Simulation summary

## Y3AlTe6 (R-3), external pressure of 2 GPa
GW (G₀W₀@HSE06) results
computed energy band gap: 1.11 eV

## RhNiPt2Al4 (Imm2), -2.4% uniaxial strain along [010], other dimensions held
r2SCAN results
D(E) averaged from about 0.4 eV below to about 0.4 eV above E_F: 0.393 states/eV per atom
ΔE vs. the undeformed cell: 5.338 meV/atom
uniaxial tensile stress (negative in compression): -5.549 GPa

## La3LuBiSb3 (Amm2), +1.5% biaxial strain parallel to (001)
r2SCAN results
lattice parameter a: 4.648 Å
b: 13.14 Å
c: 9.049 Å
mass density: 7.006 g/cc
avg. NN distance r_NN: 3.210 Å
smallest first-neighbour distance of bismuth: 3.190 Å

## 2H-WTe2 (P63/mmc), at 1 GPa
HSE06 results
computed energy band gap: 1.17 eV
expt.: WTe2 (6-layer polytype, Pmn21): band gap = 0.03 eV (film, doped, 2 layers, 10 K, ARPES)

## CeAsSb (P4/nmm)
r2SCAN results
remark: doubtful: the average over energy may be far from the value at the Fermi level itself, and can even change the other way
D(E) averaged from about 0.4 eV below to about 0.4 eV above E_F: 1.721 states/eV per atom

## Pb2ZrSnO6 (Pm)
r2SCAN results
formation enthalpy: -2.23 eV atom⁻¹

## Rh2Pt7 (Fmmm)
OFR2 results
remark: doubtful: it includes the strain energy of another functional's geometry
formation enthalpy: -0.01 eV atom⁻¹

## NbB2 (R-3m)
PBEsol results
D(E) averaged from about 0.2 eV below to about 0.2 eV above E_F: 0.124 states/eV per atom